Simulation summary

Compound & Symmetry & System & experiment & Method & Remark & Result \\
\hline
In$_{3}$Bi$_{2}$ & P-3m1, No. 164 & - & - & DFT-HSE06 & - & density of states within about 0.2 eV of the Fermi level 0.335 states/eV per atom \\
Pt6AgSb & Fm-3m & - & - & PET-OMat-S (machine-learned potential) & - & volume 16.4 Å³/atom \\
Zn5S4Te & R3m & at 3 GPa & - & Stillinger-Weber (force field) & - & lowest optical phonon at the zone centre (negative if imaginary) 50.64 cm⁻¹ \\
Ba$_{2}$VO$_{4}$ & I4/mmm, No. 139 & +2% (100) biaxial strain & - & DFT-r2SCAN & - & largest spin moment on one atom 0.852 μB; energy relative to the unstrained cell 6.892 meV/atom; mean in-plane stress, positive in tension 3.455 GPa \\
Cu$_{2}$Al$_{3}$ & P-3m1, No. 164 & - & - & DFT-PBEsol & - & density of states within about 0.4 eV of the Fermi level 0.257 states/eV per atom; highest zone-centre vibration of the computed cell 356.9 cm⁻¹ \\
AlVO$_{4}$ & F-43m, No. 216 & +2% (001) biaxial strain & - & CHGNet 0.3.0 (machine-learned potential) & - & volume 21.9 Å³/atom \\
Cd$_{3}$Hg$_{3}$S$_{2}$Se$_{4}$ & P3m1, No. 156 & - & - & DFT (LDA) & - & calculated band gap 0.00 eV \\
TaPt & P4/mmm, No. 123 & - & - & EAM (force field) & doubtful: it relaxed to a cell whose proportions differ from the given one's by over 8% & volume 16.6 Å³/atom \\
InGa$_{2}$Al$_{2}$N$_{5}$ & R3m, No. 160 & - & - & DFT-r2SCAN & - & lowest optical phonon at the zone centre (negative if imaginary) 73.47 cm⁻¹ \\
SrZn5 & P6/mmm & - & SrZn5 (Pnma): volume 19.59 Å³/atom (diffraction) & vdW-DF-cx & - & volume 18.1 Å³/atom \\
Hf$_{5}$Ni & P4/mmm, No. 123 & - & - & DFT-r2SCAN & - & density of states within about 0.2 eV of the Fermi level 0.956 states/eV per atom \\
SrLa$_{2}$Te$_{2}$F$_{4}$ & I4/mmm, No. 139 & - & - & DFT-r2SCAN & - & volume 21.3 Å³/atom \\
Hf$_{4}$ZrS$_{9}$Te & P3m1, No. 156 & - & - & rVV10 & - & density of states within about 0.4 eV of the Fermi level 0.203 states/eV per atom \\
Ir$_{2}$Cu$_{2}$Ag & C2/m, No. 12 & - & - & DFT-r2SCAN & - & density of states within about 0.2 eV of the Fermi level 0.630 states/eV per atom \\
Mg$_{2}$Zn$_{4}$SeTe$_{5}$ & P3m1, No. 156 & - & - & PET-OMAD-S (machine-learned potential) & - & formation energy -0.56 eV/atom \\
TiNbIn & I4mm & on the lattice of HfNbIn & - & DFT-HSE06 & - & calculated band gap 0.00 eV \\